Q: What does HISS give for Ba2AgCu (R3m)?
A: The V/N is 40.6 Å³ per atom.

Q: What does DFT (r2SCAN) give for Ag1 As2 Cu1 Sr2 (P$\bar{6}$m2)?
A: The E$_f$ is -0.91 eV per atom.

Task: estimate the r2SCAN+D3(BJ) result for Ba1 O2 Sn1 (Pmmn) (remark: doubtful).
Answer: m$_e$* 0.95 m0

Task: estimate the DFT (PBEsol) result for Al3 Ga2 P3 Sb2 (Imm2) (remark: doubtful).
Answer: m$_e$* 0.37 m0

Q: What does DD-RSH-CAM+SOC give for Be1 Te4 Zn3 (P$\bar{4}$m2) (under biaxial strain of +2.4% in the (100) plane, other dimensions fixed)?
A: The calculated electronic band gap is 2.38 eV.

Task: estimate the DFT (PBEsol) result for Cu4 K1 S3 (P4/mmm).
Answer: lattice parameter a 3.815 Å, c 9.193 Å, crystallographic density D$_x$ 4.833 g cm⁻³ and mean NN distance 2.423 Å
Measurements on it find a = 3.908, c = 9.28 Å (Cu4 K1 S3 type, single crystal, X-ray diffraction) and a density of 4.565 g/cm³ (tetragonal, X-ray density).

Q: What does DFT (LDA) give for Bi2 Na1 O6 Ta1 (R3)?
A: The m$_e$* is 1.07 m0.

Q: What does DFT (PBEsol) give for Ca1 N2 Ti1 (Pmmn)?
A: The V/N is 13.1 Å³ per atom.
Experimentally, Ca1 N2 Ti1 (Pmmn) has a volume of 13.41 Å³/atom (293 K, diffraction).